Calculated properties

ordered InAs0.375Sb0.625 (C222) (-2.4% [100] uniaxial strain, lateral dimensions fixed) was studied in r2SCAN, where its density of states within about 0.4 eV of the Fermi level equals 0.396 states/eV per atom and its uniaxial stress, positive in tension equals -2.207 GPa.

LaNiO3 (Imma) (-4.5% (001) biaxial strain) was studied in r2SCAN, where its volume equals 10.6 Å³ per atom. When unstrained LaNiO3 (R-3c) is measured, the volume is 11.25 Å³/atom (diffraction).

Ag2Mo2O7 (P-1) was studied in r2SCAN, where its theoretical band gap equals 1.77 eV. Measurements on it find a band gap of 2.63 eV (diffuse reflectance).

Cs2TaOBr5 (I4mm) (on the lattice of Cs2TaOCl5) was studied in PBEsol, where its hole mass (harmonic mean over directions) equals 0.854 m_e.

TiTaFeCo (F-43m) was studied in PBEsol, where its bulk modulus equals 214 GPa.

Within HSE12s, MnPdP (P-62m) (120-degree spin ordering) is found to have a net moment of 0.00 μB per atom.

VSn3S7Se (P3m1) (-1% (0001) biaxial strain) was studied in rVV10, where its density of states within about 0.4 eV of the Fermi level equals 0.310 states/eV per atom, its spin polarisation near the Fermi level equals 69.88 %, its largest spin moment on one atom equals 1.183 μB, its energy relative to the unstrained cell equals 1.690 meV/atom and its mean in-plane stress, positive in tension equals -1.209 GPa.

Within r²SCAN+rVV10, Ti2SnPtS8 (P3m1) is found to have a hole mass (harmonic mean over directions) of 2.041 m_e.

B6NP5 (Pmm2) ((001) in-plane biaxial strain of +3%, no out-of-plane cell relaxation) was studied in GFN1-xTB (tight binding) (remark: doubtful), where its mean electron mass equals 0.55 electron masses.

Within r2SCAN, LaInAl2O6 (R32) is found to have an energy of formation of -3.06 eV per atom.

IrTi4Al5 (P4/mmm) was studied in PET-OMat-S (machine-learned potential), where its lowest optical phonon at the zone centre (negative if imaginary) equals 68.25 cm⁻¹.

Within LDA, ScCoC (P42/mmc) (ferromagnetic order) (remark: doubtful) is found to have a net moment of 0.00 μB per atom.